| Crystal | Symmetry | System | Method | Result | experiment |
|---|---|---|---|---|---|
| In2Al2P3Sb | Amm2 | - | DFT-LDA | energy of formation -0.3 eV/atom | - |
| Mg3Zn4Se7 | R3 | - | HSE | calculated smallest direct gap 2.859 eV | - |
| Rb3LaCl6 | R-3 | - | r²SCAN | volume 38 Å³/atom | - |
| Mg3Hg3Se5Te | P3m1 | - | PET-OMAD-S (machine-learned potential) | elastic constant C44 11.89 GPa; Poisson's ratio (Hill average) 0.373; longitudinal speed of sound in a polycrystal 3.258 km/s; transverse speed of sound in a polycrystal 1.464 km/s; elastic Debye temperature 161.1 K | - |
| TiS2 (titanium disulfide) | P21/c | - | r2SCANh | volume 18 Å³/atom | TiS2 (C2/m): volume 39.12 Å³/atom (diffraction) |
| ordered Mg0.5Hg0.5S | R3m | - | GGA-PBEsol | energy of formation -0.8 eV/atom | - |
| CsRbAgSb | Ama2 | +3% biaxial strain in the (001) plane, other dimensions held | rSCAN | calculated band gap 1.3 eV | - |
| HgNi | Pm-3m | -1.5% biaxial strain parallel to (001) | HISS | volume 15 Å³/atom | unstrained HgNi (P4/mmm): volume 13.98 Å³/atom (diffraction) |
| Fr3LuF6 | I4/m | - | BEEF-vdW | mean electron mass 0.43 m_e | - |
| In3AlSbAs3 | Pmm2 | - | r²SCAN | energy of formation -0.4 eV/atom | - |
| Zr2WN | P63/mmc | - | r2SCAN+D3(BJ)-ATM | energy of formation -0.7 eV/atom | - |
| ordered Ba0.5Sr0.5FeO3 | Fm-3m | - | WC | net moment 0.7 μB/atom | - |
| ordered Ga0.25Al0.75N | P3m1 | +1.2% uniaxial deformation along [0001] | r²SCAN | lattice constant a 3.118 Å; lattice constant c 10.20 Å; density 3.998 g/cm³; mean distance to the nearest neighbour 1.903 Å; shortest distance from Ga to its first shell of neighbours 1.928 Å; longest distance from Ga to its first shell of neighbours 1.981 Å | - |
| AgNi2InSb | P3m1 | - | HSE | density of states within about 0.2 eV of the Fermi level 0.282 states/eV per atom | - |
| V2O5 (vanadium pentoxide) | Cc | - | r²SCAN | calculated band gap 1.9 eV | V2O5 (Pmmn): band gap 2.34 eV |
| InAl2P2Bi | Cm | - | PET-OMAD-S (machine-learned potential) | energy of formation -0.2 eV/atom | - |